Simulation summary

GFN1-xTB (tight binding) predicts that SbAl5PAs5 in Cm has a volume of 21 Å³ per atom.
PBE+rVV10L predicts that MoReSe<sub>4</sub> in P-6m2, no. 187 (at p = 6 GPa) has a N(E) within ~0.2 eV of E<sub>F</sub> of 0.464 states/eV per atom.
PBEsol predicts that GeSiO4 in Pmn21 (+1.5% shear strain between [001] and [100]) has a calculated minimum direct band gap of 2.897 eV.
PBEsol gives Al<sub>3</sub>As<sub>2</sub>Sb in P3m1, no. 156 ([11-20]–[1-100] shear strain: +4.5%) a hole conductivity effective mass (directional harmonic mean) of 0.224 m0, an energy relative to the unstrained structure of 6.012 meV/atom and a shearing stress of 1.712 GPa.
HSE06 gives a sheet of MgNiCl<sub>4</sub> a calculated energy band gap of 4.4 eV.
PBE gives AlSb in F-43m (+0.8% uniaxial strain along [110]) (remark: without LO-TO splitting) a highest phonon wavenumber at q = 0 (without LO–TO splitting) of 305 cm⁻¹. As measured, unstrained AlSb (F-43m) has a highest zone-centre phonon of 319 cm⁻¹ (infrared reststrahlen reflectivity).
r2SCAN+rVV10 predicts that a sheet of NbTe<sub>2</sub> has a work function Φ of 5.2 eV.
r2SCAN gives KLaZr<sub>2</sub>O<sub>6</sub> in I-42m, no. 121 (under biaxial strain of +2.4% in the (001) plane, other dimensions fixed) an average nearest-neighbor distance of 2.229 Å, a min. Zr–1NN distance of 2.104 Å and a longest center-to-vertex distance in the Zr coordination polyhedron of 2.143 Å.
SevenNet-0+D3(BJ) (machine-learned potential) predicts that ordered AlP<sub>0.5</sub>Sb<sub>0.5</sub> in P-4m2, no. 115 (Pm atomic arrangement with 67% mixed pairs) has a volume of 24 Å³ per atom.
r2SCAN predicts that YSn3 in Fm-3m (remark: doubtful: the cell is unstable against strain in DFT) has an elastic modulus C<sub>11</sub> of 10.16 GPa, an elastic modulus C<sub>12</sub> of 79.37 GPa and an elastic modulus C<sub>44</sub> of 2.22 GPa.
GFN1-xTB (tight binding) gives Ti4S5Se3 in P3m1 (P3m1 order with 30% unlike pairs) (remark: doubtful: it relaxed to a cell whose proportions differ from the given one's by over 8%) a N(E) within ~0.4 eV of E<sub>F</sub> of 0.810 states/eV per atom and an energy relative to the P3m1 ordering with 25% unlike pairs of -2.083 meV/atom.
PBE0 gives AgScS2 in R3m a calculated energy band gap of 2.8 eV.